Simulation summary

According to optB88-vdW, C15 LaPt2 has a mean atomic volume of 20 A^3/atom. In experiments on LaPt2 (Fd-3m), the volume is 19.63 Å³/atom (diffraction).
At the MACE-MPA-0 (a learned potential that was trained on PBE), at its own relaxed structure and not DFT's level, geikielite (MgTiO3) (space group R-3) shows a mean atomic volume of 11 A^3/atom. In experiments on it, the volume is 10.26 Å³/atom (diffraction).
According to PBE+D3, SrCrO4 (space group #14) has a mean atomic volume of 14 A^3/atom. Experimentally, it has a volume of 14.26 Å³/atom (diffraction).
According to B3LYP, Ba2ZnV2O8 (space group #14) has a mean atomic volume of 16 A^3/atom. When it is measured, the volume is 15.12 Å³/atom (diffraction).
According to r²SCANh, Na5Al3F14 (space group #128) has a mean atomic volume of 11 A^3/atom. As measured, it has a volume of 11.63 Å³/atom (diffraction).
According to r²SCAN0, tetragonal LaOCl (space group #129) has a mean atomic volume of 19 A^3/atom. Measurements on it find a volume of 19.46 Å³/atom (diffraction).
According to LAK, B2 GdRh has a mean atomic volume of 22 A^3/atom. In the lab, GdRh (Pm-3m) shows a volume of 20.27 Å³/atom (diffraction).
According to HSE06+D3, Heusler Mn2VGa (space group #225) has a mean atomic volume of 14 A^3/atom. When it is measured, the volume is 14.15 Å³/atom (diffraction).
According to r²SCAN+D3, ferroelectric LiTaO3 (space group #161) has a mean atomic volume of 10 A^3/atom. In the lab, it shows a volume of 10.57 Å³/atom (293 K, diffraction).
According to PBE+D3, TlAgTe2 (space group #119) has a mean atomic volume of 28 A^3/atom. Measurements on TlAgTe2 (I-4m2) find a volume of 29.23 Å³/atom (diffraction).
At the DFT-r2SCAN level, layered perovskite Sr2RuO4 shows a mean atomic volume of 14 A^3/atom. As measured, Sr2RuO4 (I4/mmm) has a volume of 13.63 Å³/atom (295 K, diffraction).
According to vdW-DF3-opt2, ZnBr2 (space group #142) has a mean atomic volume of 29 A^3/atom. In experiments on ZnBr2 (I41/acd), the volume is 29.42 Å³/atom (diffraction).
At the optB88-vdW level, TmPt3 (space group #221) shows a mean atomic volume of 17 A^3/atom. Experimentally, it has a volume of 16.48 Å³/atom (diffraction).
According to DFT-r2SCAN, TaPt3 (space group #11) has a mean atomic volume of 16 A^3/atom. Measurements on it find a volume of 15.35 Å³/atom (diffraction).
At the rev-vdW-DF2 level, YNiAl2 (space group #63) shows a mean atomic volume of 18 A^3/atom.
At the r²SCAN+D3 level, Ba2YGaTe5 (space group Cmc21) shows a mean atomic volume of 35 A^3/atom. As measured, it has a volume of 34.73 Å³/atom (153 K, diffraction).
At the PBEsol, at 300 K with vibrations, on the crystal relaxed again in that level, ZnAl2O4 spinel (space group Fd-3m) shows a mean atomic volume of 10 A^3/atom. Experimentally, it has a volume of 9.44 Å³/atom (diffraction).
At the optB88-vdW level, Rb2CuCl4 (space group #64) shows a mean atomic volume of 28 A^3/atom. In the lab, it shows a volume of 28.70 Å³/atom (diffraction).
At the r²SCANh level, MnGeAs2 (space group #122) shows a mean atomic volume of 24 A^3/atom.
At the DFT-HSE06 level, zinc-blende AlAs (space group F-43m) shows a mean atomic volume of 23 A^3/atom. Measurements on it find a volume of 22.67 Å³/atom (diffraction).
According to r²SCANh, Hf3Ge2 (space group P4/mbm) has a mean atomic volume of 19 A^3/atom.
At the vdW-DF2 level, euclase (BeAlSiO4(OH)) shows a mean atomic volume of 9 A^3/atom. As measured, BeAlSiO4(OH) (P21/c) has a volume of 8.67 Å³/atom (diffraction).
At the DFT-r2SCAN level, CrB-type ScSi shows a mean atomic volume of 18 A^3/atom.
According to DFT-r2SCAN, rock-salt PbSe (space group Fm-3m) has a mean atomic volume of 29 A^3/atom. In experiments on PbSe (Fm-3m), the volume is 28.45 Å³/atom (120 K, diffraction).